Calculations on T2-Al2MgC2 (+1.6% (11-20) biaxial strain) with HSE06 yield a calculated smallest direct gap of 3.869 eV.
Calculations on β-SrCN2 in R-3m (-1.6% biaxial strain in the (0001) plane) with HSE06@PBE yield a calculated smallest direct gap of 5.529 eV.
Experimentally, CdF2 (Fm-3m) at ambient pressure has a smallest direct gap of 8.7 eV. Calculations on cubic cadmium fluoride (P = 10 GPa) with GW (G0W0 from PBE) yield a calculated smallest direct gap of 6.633 eV.
Calculations on AlBN2 in No. 156 (+2.4% (10-10) biaxial strain) with PBE yield a calculated smallest direct gap of 4.441 eV.
In experiments on SiO2 (P42/mnm), the optical gap is 8.75 eV (single crystal, 290 K, optical absorption threshold). Calculations on beta-cristobalite silica in No. 122 with GW (G0W0 from PBEsol) yield a calculated smallest direct gap of 8.999 eV.
Calculations on MgCdTe2 in P-4m2 with HSE06@PBE yield a calculated smallest direct gap of 2.279 eV.
With PBE0@PBE, we obtain for rhombohedral germanium telluride (+1% (11-20) biaxial strain) a calculated smallest direct gap of 1.296 eV.
In the lab, unstrained AlP (F-43m) shows a smallest direct gap of 3.62 eV (experimental value from Madelung's handbook). Calculations on cubic aluminum phosphide (-1% (001) biaxial strain) with PBEsol yield a calculated smallest direct gap of 3.199 eV.
Experiment gives unstrained ZnSe (zincblende, F-43m) a band gap of 2.7 eV (298 K). Calculations on zinc-blende ZnSe in F-43m (+1% biaxial strain in the (111) plane) with GW (G0W0 from PBE) yield a calculated smallest direct gap of 2.251 eV.
Calculations on CaMg2As2 in P-3m1 (on the lattice of CaMg2Sb2) with WC yield a calculated smallest direct gap of 0.703 eV.
Measurements on InP (cubic (-43m), F-43m) at ambient pressure find a band gap of 1.35 eV. Calculations on indium phosphide (P = 6 GPa) with HSE06@PBE yield a calculated smallest direct gap of 1.815 eV.
Experimentally, unstrained LiF (Fm-3m) has a band gap of 13.7 eV (single crystal, direct). With PBE0@PBE, we obtain for lithium fluoride (+1% (111) biaxial strain) a calculated smallest direct gap of 12.09 eV.
In experiments on unstrained BAs (F-43m), the smallest direct gap is 4.12 eV (298 K, ellipsometry). With PBE0@PBE, we obtain for zinc-blende boron arsenide ((110) in-plane biaxial strain of +2.4%, no out-of-plane cell relaxation) a calculated smallest direct gap of 4.323 eV.
In the lab, CeO2 (fluorite, Fm-3m) at ambient pressure shows a smallest direct gap of 3.37 eV (powder, diffuse reflectance). With MS2, we obtain for ceria (CeO2) in Fm-3m (at 4 GPa) a calculated smallest direct gap of 2.296 eV.
With PBE, we obtain for B1 calcium telluride (-1% (001) biaxial strain) a calculated smallest direct gap of 2.500 eV.
With GW (G0W0 from PBE), we obtain for tetragonal barium peroxide (+2.4% (001) biaxial strain) a calculated smallest direct gap of 3.771 eV.
With r2SCAN, we obtain for CdZn2O3 in I-4m2 a calculated smallest direct gap of 0.543 eV.
With PBE0, we obtain for Al2GaNP2 in No. 156 ((0001) in-plane biaxial strain of -2.25%, no out-of-plane cell relaxation) a calculated smallest direct gap of 1.569 eV.
Experimentally, In0.5Ga0.5As (alloy, F-43m) has a band gap of 0.72 eV (polycrystal, 300 K, direct, n = 5e16 to 2.5e18 cm-3, photoconductivity). Calculations on ordered In0.5Ga0.5As in No. 160 (lattice parameters set to InGaP2 values) with PBEsol yield a calculated smallest direct gap of 0.220 eV.
In the lab, BP (F-43m) shows a smallest direct gap of 4.25 eV (film, photo- and electroreflectance). With PBEsol, we obtain for c-boron phosphide (uniaxial [111] strain of -2%) a calculated smallest direct gap of 3.144 eV.
When MgTe (P63mc) is measured, the band gap is 3.49 eV (β, wurtzite, direct). With PBEsol, we obtain for wurtzite MgTe in P63mc a calculated smallest direct gap of 2.386 eV.
With GW (G0W0 from PBE), we obtain for wurtzite Si0.5Ge0.5 in No. 186 ((0001) in-plane biaxial strain of -2.4%, no out-of-plane cell relaxation) a calculated smallest direct gap of 1.500 eV.
With PBE, we obtain for GaBP2 in No. 156 (+2% (0001) biaxial strain) a calculated smallest direct gap of 0.840 eV.
With HSE06, we obtain for ordered Cd0.5Zn0.5S in No. 115 a calculated smallest direct gap of 2.562 eV.